Calculated properties

crystal & space group & system & theory & result & lab value \\
\hline
Ti2Nb2CrN5 & R-3m & R-3m order with 29% unlike pairs & HSE06 & largest local spin magnetic moment μ_spin 2.427 Bohr magnetons & - \\
VCl3 & - & two-dimensional crystal & LDA+U & largest local spin magnetic moment μ_spin 1.908 Bohr magnetons & - \\
Ag3Mn3VS8 & R-3m & -0.75% biaxial strain in the (0001) plane & HSE06 & largest local spin magnetic moment μ_spin 3.924 Bohr magnetons & - \\
C26H12Br4FeO2S12 & C2/c & +2% biaxial strain in the (001) plane, other dimensions held & HSE06+D3(BJ) & largest local spin magnetic moment μ_spin 3.995 Bohr magnetons & - \\
Zn2CrO4 & C2/c & on the lattice of Zn2WO4 & BLYP & largest local spin magnetic moment μ_spin 1.708 Bohr magnetons & - \\
YTiF6 & Fm-3m & +1% biaxial strain in the (110) plane, other dimensions held & HSE06 & largest local spin magnetic moment μ_spin 0.907 Bohr magnetons & - \\
Ba2LaRuO6 & R-3 & +3% uniaxial strain along [0001], other dimensions held & r2SCAN & largest local spin magnetic moment μ_spin 2.109 Bohr magnetons; longitudinal stress in uniaxial tension (+) or compression (−) 4.545 GPa & unstrained Ba2LaRuO6 (P-1): ordered moment 1.96 μB (powder, for Ru, neutron diffraction) \\
FeGe2F6 & P-1 & -1% biaxial strain in the (001) plane & vdW-DF-C09 & largest local spin magnetic moment μ_spin 3.646 Bohr magnetons & - \\
Mg2MnSe3 & Imm2 & spins parallel & MS-PBEl & largest local spin magnetic moment μ_spin 4.396 Bohr magnetons & - \\
CuSnGeO5 & C2/c & - & r2SCAN & largest local spin magnetic moment μ_spin 0.658 Bohr magnetons & - \\
Cd2FeHgTe4 & Pmm2 & +1.5% uniaxial strain along [010] & PBEsol & largest local spin magnetic moment μ_spin 3.073 Bohr magnetons; elastic strain energy 0.948 meV atom⁻¹; longitudinal stress in uniaxial tension (+) or compression (−) 0.629 GPa & - \\
CaTiF5 & C2/c & - & r²SCAN+D3(BJ) & largest local spin magnetic moment μ_spin 0.754 Bohr magnetons & - \\